Simulation summary

We ran B1WC on In4GeBi2Te in I-42m and found that its calculated band gap is 0.00 eV.
We ran MACE-MPA-0 (machine-learned potential) on Be2Ge2PSbAs2 in Pm (P1 order with 50% unlike pairs) (remark: doubtful: a label or description may not fit the structure that was computed) and found that its total energy with respect to the C2-ordered phase is 45.95 meV/atom.
When ordered ZrS0.2Se1.8 in P3m1 is calculated with r²SCAN, the calculated smallest direct gap is 1.213 eV.
We ran PBE0 on HfS2Br2 in C2/m (under biaxial strain of +4.5% in the (001) plane) and found that its calculated band gap is 3.22 eV.
We ran r2SCAN+D3(BJ) on CN6O in Pnma (+0.75% biaxial strain in the (001) plane) (remark: doubtful) and found that its electron effective mass is 3.10 mₑ.
We ran r²SCAN on ordered Ta0.2Nb0.8N in R-3m (at 3 gigapascals) and found that its DOS near EF (about ±0.2 eV) is 0.450 states/eV per atom.
We ran PET-MAD-S 1.6 (machine-learned potential) on ZnSnN2 in R3m and found that its average volume per atom is 13.6 A^3/atom.
When W3Ir in Pm-3n (cell parameters taken from V3Ir) is calculated with r²SCAN, the DOS near EF (about ±0.2 eV) is 0.713 states/eV per atom.
In the lab, unstrained MgGeO3 (C2/c) shows a volume of 10.88 Å³/atom (293 K, diffraction). We ran HSE06+D3 on MgGeO3 in P21/m (-1.5% uniaxial strain along [010]) and found that its average volume per atom is 12.0 A^3/atom.
We ran rVV10 on h-W2N3 (at 3 gigapascals) and found that its DOS near EF (about ±0.2 eV) is 0.397 states/eV per atom.
We ran DFT-LDA on Ca4Zn2N2BiSb in P4/mmm (P4/mmm configuration, 0% heteroatomic pairs) and found that its DOS near EF (about ±0.4 eV) is 0.126 states/eV per atom.
When V2CAs2 in R-3m (under biaxial strain of +0.75% in the (0001) plane) is calculated with r2SCAN+D3(BJ), the a-axis length is 2.991 Å, the c-axis lattice parameter is 28.48 Å, the calculated density is 5.955 g/cm3, the average distance from each atom to its closest neighbor is 2.257 Å, the minimum first-shell distance around As is 2.579 Å and the longest center-to-vertex distance in the As coordination polyhedron is 2.579 Å.
We ran DFT-LDA on Pb2AuO2I in R-3m and found that its bulk modulus K is 62 GPa.
We ran r²SCAN on PtSn4 in Ccce (+2.25% shear, axes [010] and [001]) and found that its DOS near EF (about ±0.2 eV) is 0.282 states/eV per atom, its energy difference ΔE with respect to the unstrained lattice is 1.066 meV/atom and its shearing stress is 0.561 GPa.
Experiment gives CrTe (P63/mmc) a saturation moment per atom of 1.2 μB. We ran HSE on CrTe in I-4m2 (remark: not the ground state) and found that its magnetization M is 0.00 Bohr magnetons per atom.
When TaSn2S6 in C2/m is calculated with DFT-LDA, the DOS near EF (about ±0.2 eV) is 0.197 states/eV per atom.
We ran M06 on ordered Si0.125Ge0.875 in P-4m2 (ε_[001] = -1.5%, uniaxial) and found that its calculated band gap is 0.98 eV.
When SrPdIn3Ga in Cm (ε_[010] = -0.5%, uniaxial) is calculated with GGA-PBEsol, the DOS near EF (about ±0.4 eV) is 0.381 states/eV per atom, the energy difference ΔE with respect to the unstrained lattice is 0.154 meV/atom and the tension-positive uniaxial stress is -0.410 GPa.
We ran HSE on UPdAs2 in P4/nmm and found that its magnetization M is 0.00 Bohr magnetons per atom.
We ran GGA-PBEsol on BaYMn4P4 in P4/mmm (at 3 gigapascals) and found that its magnetization M is 0.53 Bohr magnetons per atom.
When Ca4AgSnN2 in Amm2 is calculated with GGA-PBEsol, the average volume per atom is 20.7 A^3/atom.
When C2H8AtN in C2/m is calculated with r2SCAN+D4, the formation energy is -0.30 eV atom⁻¹.
We ran GGA-PBEsol on SrVF6 in R-3m (collinear AFM, moments changing sign from one (10-11) plane to the next) and found that its average volume per atom is 12.6 A^3/atom.
We ran r²SCAN on CsCl-type RhFe (cell parameters taken from RhGa) and found that its bulk modulus K is 200 GPa.